Simulation summary

We ran r2SCAN+rVV10 on NiAs-type TiSb (remark: the magnetic order is undecided) and found that its largest atom-resolved magnetic moment is 0.29 μ_B, its saturation magnetisation μ_0M_s is 0.00 T, its magnitude of the spin polarization at the Fermi level is 0.00 % and its ferromagnetic stabilization energy relative to the lowest competing magnetic order is -2 meV per magnetic atom.

We ran r2SCAN+U+rVV10 on Cu7O8 in C2/m and found that its largest atom-resolved magnetic moment is 0.62 μ_B, its saturation magnetisation μ_0M_s is 0.01 T, its magnitude of the spin polarization at the Fermi level is 49 % and its ferromagnetic stabilization energy relative to the lowest competing magnetic order is -28 meV per magnetic atom.

When NiCr2O7 in P-1 is calculated with r2SCAN+U (remark: the magnetic order is undecided), the largest atom-resolved magnetic moment is 1.67 μ_B, the saturation magnetisation μ_0M_s is 0.00 T and the ferromagnetic stabilization energy relative to the lowest competing magnetic order is 0.0 meV per magnetic atom.

When WNiB2 in Cmcm is calculated with r²SCAN (remark: the magnetic order is undecided), the largest atom-resolved magnetic moment is 0.19 μ_B, the saturation magnetisation μ_0M_s is 0.00 T, the magnitude of the spin polarization at the Fermi level is 0.00 % and the ferromagnetic stabilization energy relative to the lowest competing magnetic order is -1 meV per magnetic atom.

We ran r²SCAN on MgGaCrO4 in Imma and found that its largest atom-resolved magnetic moment is 2.43 μ_B, its saturation magnetisation μ_0M_s is 0.00 T and its ferromagnetic stabilization energy relative to the lowest competing magnetic order is -16 meV per magnetic atom.

When Mg7Fe2O9 in Fm-3m is calculated with r2SCAN+U (remark: the magnetic order is undecided), the largest atom-resolved magnetic moment is 3.47 μ_B, the saturation magnetisation μ_0M_s is 0.54 T and the ferromagnetic stabilization energy relative to the lowest competing magnetic order is -1 meV per magnetic atom.

We ran r²SCAN on Sc2ZrCo3Si3 in Pnma and found that its largest atom-resolved magnetic moment is 0.94 μ_B, its saturation magnetisation μ_0M_s is 0.00 T, its magnitude of the spin polarization at the Fermi level is 0.00 % and its ferromagnetic stabilization energy relative to the lowest competing magnetic order is -33 meV per magnetic atom.

When LaIr2O6 in P-31m is calculated with r²SCAN, the largest atom-resolved magnetic moment is 0.63 μ_B, the saturation magnetisation μ_0M_s is 0.00 T and the ferromagnetic stabilization energy relative to the lowest competing magnetic order is -7 meV per magnetic atom.

When orthorhombic Cr2Mo3O12 in Pbcn is calculated with r²SCAN, the largest atom-resolved magnetic moment is 2.30 μ_B, the saturation magnetisation μ_0M_s is 0.00 T and the ferromagnetic stabilization energy relative to the lowest competing magnetic order is -17 meV per magnetic atom.

When Mn3FeNiBi2 in Ima2 is calculated with r²SCAN, the largest atom-resolved magnetic moment is 3.82 μ_B, the saturation magnetisation μ_0M_s is 1.34 T, the magnitude of the spin polarization at the Fermi level is 23 % and the ferromagnetic stabilization energy relative to the lowest competing magnetic order is 42 meV per magnetic atom.

We ran SCAN on Cr2C6SbTe2 in P-6m2 and found that its largest atom-resolved magnetic moment is 3.29 μ_B, its saturation magnetisation μ_0M_s is 0.00 T, its magnitude of the spin polarization at the Fermi level is 0.00 % and its ferromagnetic stabilization energy relative to the lowest competing magnetic order is -128 meV per magnetic atom.

We ran r²SCAN on SrRuO3 in Pnma and found that its largest atom-resolved magnetic moment is 1.13 μ_B, its saturation magnetisation μ_0M_s is 0.38 T, its magnitude of the spin polarization at the Fermi level is 100 % and its ferromagnetic stabilization energy relative to the lowest competing magnetic order is 81 meV per magnetic atom. Experimentally, SrRuO3 (Pnma) has an ordered moment of 1.4 μB (for Ru, neutron powder diffraction) and a saturation magnetisation of 0.2 T.

We ran r²SCAN on FeSn(BO3)2 in R-3 and found that its largest atom-resolved magnetic moment is 3.47 μ_B and its saturation magnetisation μ_0M_s is 0.00 T.

We ran r2SCAN+U on CmTi2O6 in C2/m and found that its largest atom-resolved magnetic moment is 5.69 μ_B and its saturation magnetisation μ_0M_s is 0.62 T.

We ran r²SCAN on Tc6CoIr3 in P2_1/m and found that its largest atom-resolved magnetic moment is 1.25 μ_B and its ferromagnetic stabilization energy relative to the lowest competing magnetic order is -15 meV per magnetic atom.

We ran r²SCAN on Co3As in Cmcm (remark: the magnetic order is undecided) and found that its largest atom-resolved magnetic moment is 1.72 μ_B, its saturation magnetisation μ_0M_s is 0.00 T, its magnitude of the spin polarization at the Fermi level is 0.00 % and its ferromagnetic stabilization energy relative to the lowest competing magnetic order is -1 meV per magnetic atom.

We ran r²SCAN on BaCu2O(AsO4) in P2_12_12_1 (remark: the magnetic order is undecided) and found that its largest atom-resolved magnetic moment is 0.64 μ_B, its saturation magnetisation μ_0M_s is 0.09 T and its ferromagnetic stabilization energy relative to the lowest competing magnetic order is 0.0 meV per magnetic atom.

We ran r²SCAN on MgMnW3N5 in P63mc and found that its largest atom-resolved magnetic moment is 3.85 μ_B, its saturation magnetisation μ_0M_s is 0.00 T, its magnitude of the spin polarization at the Fermi level is 0.00 % and its ferromagnetic stabilization energy relative to the lowest competing magnetic order is -168 meV per magnetic atom.

We ran r²SCAN on MgCrZr2N4 in I4/mmm and found that its largest atom-resolved magnetic moment is 2.59 μ_B, its saturation magnetisation μ_0M_s is 0.39 T, its magnitude of the spin polarization at the Fermi level is 33 % and its ferromagnetic stabilization energy relative to the lowest competing magnetic order is 38.2 meV per magnetic atom.

We ran r2SCAN+rVV10 on EuZnIn12Se7S7 in P3 (remark: the magnetic order is undecided) and found that its largest atom-resolved magnetic moment is 6.85 μ_B, its saturation magnetisation μ_0M_s is 0.09 T and its ferromagnetic stabilization energy relative to the lowest competing magnetic order is 0.0 meV per magnetic atom.

We ran r2SCAN+U on CaCeAlGeO6 in R3 (remark: the magnetic order is undecided) and found that its largest atom-resolved magnetic moment is 0.94 μ_B, its saturation magnetisation μ_0M_s is 0.11 T and its ferromagnetic stabilization energy relative to the lowest competing magnetic order is 0.0 meV per magnetic atom.

We ran r²SCAN on ZrVSi in I4/mmm and found that its largest atom-resolved magnetic moment is 0.86 μ_B, its saturation magnetisation μ_0M_s is 0.00 T, its magnitude of the spin polarization at the Fermi level is 0.00 % and its ferromagnetic stabilization energy relative to the lowest competing magnetic order is -11.4 meV per magnetic atom.

We ran r²SCAN on KMnS2 in P-1 and found that its largest atom-resolved magnetic moment is 3.54 μ_B, its saturation magnetisation μ_0M_s is 0.00 T and its ferromagnetic stabilization energy relative to the lowest competing magnetic order is -93 meV per magnetic atom.

We ran r²SCAN on V5O12 in P-1 (remark: the magnetic order is undecided) and found that its largest atom-resolved magnetic moment is 0.58 μ_B, its saturation magnetisation μ_0M_s is 0.05 T and its ferromagnetic stabilization energy relative to the lowest competing magnetic order is 1 meV per magnetic atom.

We ran r2SCAN+U on SrLaMnSbO6 in Pc and found that its largest atom-resolved magnetic moment is 4.21 μ_B, its saturation magnetisation μ_0M_s is 0.00 T and its ferromagnetic stabilization energy relative to the lowest competing magnetic order is -14 meV per magnetic atom.

When CoMnMoN3 in Cm is calculated with r²SCAN, the largest atom-resolved magnetic moment is 3.37 μ_B, the saturation magnetisation μ_0M_s is 0.00 T, the magnitude of the spin polarization at the Fermi level is 0.00 % and the ferromagnetic stabilization energy relative to the lowest competing magnetic order is -109 meV per magnetic atom.

We ran r²SCAN on Co3RuPd2 in P-3m1 (remark: the magnetic order is undecided) and found that its largest atom-resolved magnetic moment is 2.11 μ_B, its saturation magnetisation μ_0M_s is 0.00 T, its magnitude of the spin polarization at the Fermi level is 0.00 % and its ferromagnetic stabilization energy relative to the lowest competing magnetic order is -9 meV per magnetic atom.

We ran r²SCAN on Mg19TiO20 in Cmmm and found that its largest atom-resolved magnetic moment is 1.00 μ_B, its saturation magnetisation μ_0M_s is 0.00 T and its ferromagnetic stabilization energy relative to the lowest competing magnetic order is -78 meV per magnetic atom.

We ran r²SCAN on FeCoSi2 in P21/m and found that its largest atom-resolved magnetic moment is 1.71 μ_B, its saturation magnetisation μ_0M_s is 0.00 T, its magnitude of the spin polarization at the Fermi level is 0.00 % and its ferromagnetic stabilization energy relative to the lowest competing magnetic order is -43 meV per magnetic atom.

When GdZr7O15F in Cm is calculated with r²SCAN (remark: the magnetic order is undecided), the largest atom-resolved magnetic moment is 6.84 μ_B, the saturation magnetisation μ_0M_s is 0.29 T and the ferromagnetic stabilization energy relative to the lowest competing magnetic order is -1 meV per magnetic atom.

When LaCr4C4 in I4/m is calculated with r²SCAN, the largest atom-resolved magnetic moment is 1.43 μ_B, the saturation magnetisation μ_0M_s is 0.00 T, the magnitude of the spin polarization at the Fermi level is 0.00 % and the ferromagnetic stabilization energy relative to the lowest competing magnetic order is -8 meV per magnetic atom.

When AgMnF6 in P-1 is calculated with r2SCAN+U, the largest atom-resolved magnetic moment is 2.46 μ_B, the saturation magnetisation μ_0M_s is 0.23 T and the ferromagnetic stabilization energy relative to the lowest competing magnetic order is -18 meV per magnetic atom.